tetragonal SrLa2AlC (P4/mmm, tetragonal)
functional: r²SCAN
D_calc: 4.636 g/cm³
mean NN distance: 2.827 Å
unit-cell parameter a: 5.181 Å
c lattice constant: 5.397 Å
mean bond length between the C site and its 6 nearest neighbours: 2.626 Å

tetragonal CaGeN (P4/nmm, tetragonal), +1% uniaxial strain along [001]
functional: r²SCAN
lowest ω_opt(Γ) (< 0 if imaginary): 127.9 cm^-1

Sn3TeSe5 (R3), -0.75% biaxial strain in the (0001) plane
functional: r²SCAN+rVV10+SOC
strain energy: 1.185 meV/atom
direction-averaged in-plane stress σ_ip (positive for tension): -0.927 GPa

cubic Zr3TiN (Pm-3m, cubic)
functional: HSEsol+SOC
lowest ω_opt(Γ) (< 0 if imaginary): 145.6 cm^-1

tetragonal Be2SSe (I-42d, tetragonal)
functional: vdW-DF3-opt1
remark: doubtful
effective mass of electrons: 0.36 m0

rhombohedral Zr2CSn (R-3m, rhombohedral)
functional: MACE-MPA-0 (machine-learned potential)
ΔE_f: -0.8 eV/atom

trigonal ScInPbI6 (P312, trigonal)
functional: LDA
elastic modulus C13: 14.33 GPa
elastic modulus C33: 23.23 GPa
elastic modulus C44: 7.91 GPa
Poisson's ratio (Voigt–Reuss–Hill average): 0.374
aggregate compressional wave velocity V_P: 2.288 km s⁻¹
polycrystalline shear wave velocity: 1.026 km s⁻¹

Ta3Fe (P4/mmm)
functional: HSE06
calculated energy gap: 0.0 eV

monoclinic TeSe2 (C2, monoclinic)
functional: DD-r²SCANH
calculated min. direct gap: 1.174 eV

tetragonal Cs2HfCl4Br2 (I4/mmm, tetragonal)
functional: PBEsol
remark: doubtful
hole conductivity effective mass (directional harmonic mean): 1.421 m0

trigonal Y2Se3 (P-3m1, trigonal)
functional: HSE06
ΔE_f: -2.0 eV/atom

orthorhombic MgCd3F8 (Immm, orthorhombic)
functional: HSE06+BSE
binding energy E_b of the lowest-energy direct exciton: 1.111 eV
refractive index at 589 nm including excitonic effects: 1.578

triclinic Ba2LaRuO6 (P-1, triclinic), at 8 GPa
functional: B3PW91
remark: not the ground state
largest local spin magnetic moment μ_spin: 2.125 Bohr magnetons
measured: Ba2LaRuO6 (P-1) at ambient pressure: ordered moment 1.96 μB (powder, for Ru, neutron diffraction)

cubic Mo3Ru (Pm-3n, cubic)
functional: PBEsol
atomic volume: 15 A^3/atom

orthorhombic AgCuZn2 (Pmmn, orthorhombic), on the lattice of PdCuZn2
functional: vdW-DF2
DOS within ~0.4 eV of E_F: 0.302 states/eV per atom

hcp In
functional: PBEsol
elastic modulus C13: 35.71 GPa
elastic modulus C33: 55.45 GPa
elastic modulus C44: 1.50 GPa
Poisson's ratio (Voigt–Reuss–Hill average): 0.465
aggregate compressional wave velocity V_P: 2.530 km s⁻¹
polycrystalline shear wave velocity: 0.645 km s⁻¹
measured: In (A6 (tetragonal), I4/mmm): transverse speed of sound 710 m/s; In (I4/mmm): longitudinal speed of sound 2.46 km/s (298 K); In (tetragonal, I4/mmm): Poisson's ratio 0.45

Cs2RbRhCl6 (Fm-3m)
functional: PBEsol
remark: without LO-TO splitting
top zone-centre optical mode: 330 cm^-1

rhombohedral BaB2HfO6 (R-3, rhombohedral), -1% uniaxial strain along [11-20]
functional: PBEsol
remark: without LO-TO splitting
top zone-centre optical mode: 1255 cm^-1

Al5C3N (P63mc)
functional: LDA
atomic volume: 11 A^3/atom
measured: volume 11.22 Å³/atom (diffraction)

4H-ZnS, -1.2% uniaxial strain along [11-20]
functional: AM05
strain energy: 0.878 meV/atom
axial stress under uniaxial loading (tensile positive): -1.160 GPa

tetragonal Cd3SnTe4 (I-42m, tetragonal)
functional: LDA
remark: without LO-TO splitting
top zone-centre optical mode: 154 cm^-1

rhombohedral Cu4SnSb10 (R3m, rhombohedral)
functional: LDA
remark: doubtful: it includes the strain energy of another functional's geometry
ΔE_f: 0.3 eV/atom

trigonal WZr3Se4Te4 (P3m1, trigonal)
functional: HSE06
DOS within ~0.4 eV of E_F: 0.251 states/eV per atom

tetragonal BaCuAlSi2 (I-4m2, tetragonal)
functional: MACE-MPA-0 (machine-learned potential)
arithmetic mean of the Voigt and Reuss shear moduli: 40.56 GPa
Hill Young's modulus E_H: 99.25 GPa
elastic modulus C11: 113.0 GPa
elastic modulus C12: 30.52 GPa
elastic modulus C13: 43.75 GPa
elastic modulus C33: 79.48 GPa